Simulation summary

Calculations on hexagonal bismuth antimonide (BiSb) in P63/mmc, No. 194 with GGA-PBE yield a volume of 33.2 Å³/atom. With rSCAN, we obtain for rock-salt LaSe in Fm-3m a density of states within about 0.2 eV of the Fermi level of 0.570 states/eV per atom and a mean Fermi velocity of 7.194 10⁵ m/s. Calculations on cotunnite (lead dichloride) (+1.6% uniaxial deformation along [100]) with SevenNet-l3i5 (machine-learned potential) yield a volume of 28.4 Å³/atom. Experimentally, unstrained PbCl2 (Pnma) has a volume of 25.91 Å³/atom (diffraction). With r²SCAN, we obtain for a sheet of WNbSSe3 (remark: doubtful) a work function of 5.56 eV. With PET-OMat-S (machine-learned potential), we obtain for trigonal SnSi5 in P3m1, No. 156 a bulk modulus of 73 GPa. With LDA, we obtain for orthorhombic ordered Hf0.5Ti0.5OsAs in Amm2, No. 38 (-0.5% equibiaxial strain in (100)) (remark: doubtful: the average over energy may be far from the value at the Fermi level itself, and can even change the other way) a density of states within about 0.4 eV of the Fermi level of 0.559 states/eV per atom. Calculations on cubic GdCuPt6O8 in Pm-3, No. 200 with PBE+U yield an energy of formation of -1.09 eV/atom. Calculations on NaHF2 in R-3m with PET-MAD-S 1.6+D3(BJ) (machine-learned potential) yield an energy of formation of -2.42 eV/atom. Experiment gives it a formation enthalpy of -920.5 kJ/mol (298.15 K, evaluated thermochemical table). Calculations on monoclinic Au3CuSn4 in C2/m, No. 12 (-2% equibiaxial strain in (001)) with optB88-vdW yield a volume of 22.6 Å³/atom. With GGA-PBE, we obtain for tetragonal HfSnGe2O8 in I-4m2, No. 119 a density of 6.580 g/cm³, a mean distance to the nearest neighbour of 1.837 Å, a lattice constant a of 6.720 Å, a lattice constant c of 6.375 Å and a mean distance from the Sn site to its 8 nearest neighbours of 2.227 Å. With MS2, we obtain for hexagonal Ta2V3Si in P63/mmc, No. 194 a density of states within about 0.4 eV of the Fermi level of 0.968 states/eV per atom. Calculations on a sheet of ordered InSe0.5S0.5 (ε_biax = -1.2% in plane) with GGA-PBE (remark: without LO-TO splitting) yield a top optical phonon of 271 cm-1. With PET-OMAD-S (machine-learned potential), we obtain for t-zirconium oxide (+0.75% uniaxial deformation along [110]) a volume of 11.1 Å³/atom. Measurements on unstrained ZrO2 (P42/nmc) find a volume of 11.16 Å³/atom (diffraction). With r²SCAN, we obtain for Li4TiCO6 in C2 a lattice constant a of 9.585 Å, a lattice constant b of 5.384 Å, a lattice constant c of 5.604 Å, a density of 2.560 g/cm³, a mean distance to the nearest neighbour of 1.659 Å and a β of the conventional cell of 124.6 °. With GGA-PBEsol, we obtain for cubic MgTiAgTl in F-43m, No. 216 a volume of 19.0 Å³/atom. With PET-OMat-S (machine-learned potential), we obtain for monoclinic PtCu in C2, No. 5 an energy of formation of -0.11 eV/atom. Calculations on trigonal ordered MoS0.5SeTe0.5 in P3m1, No. 156 (+1% equibiaxial strain in (0001)) with r²SCAN yield a calculated smallest direct gap of 1.418 eV. With GGA-PBE, we obtain for Ti3Pt in Pm-3n (+1.5% uniaxial strain along [111]) a calculated band gap of 0.00 eV. When unstrained Ti3Pt (Pm-3n) is measured, the band gap is 0 eV (a metal, no gap). With MACE-MPA-0+D3(BJ) (machine-learned potential), we obtain for hexagonal KGaSnO4 in P63, No. 173 an energy of formation of -1.87 eV/atom. With r²SCAN, we obtain for monoclinic RuAs4 in P21/c, No. 14 a mean distance from the As site to its 4 nearest neighbours of 2.471 Å. Calculations on TiTa2NbN4 in P2/m (at 1.5 GPa) with r²SCAN yield a volume of 10.4 Å³/atom. With PBE+U, we obtain for cubic CaMn3Zr4O12 in Im-3, No. 204 a volume of 12.7 Å³/atom. With vdW-DF, we obtain for tausonite (strontium titanium oxide) (remark: doubtful) a hole mass (harmonic mean over directions) of 1.221 m_e. With GGA-PBEsol, we obtain for monoclinic ordered In0.625Ga0.375Se in C2, No. 5 (same cell size and shape as In5Ga3Te8) a mean distance to the nearest neighbour of 2.656 Å and a mean distance from the Se site to its first shell of neighbours of 2.763 Å.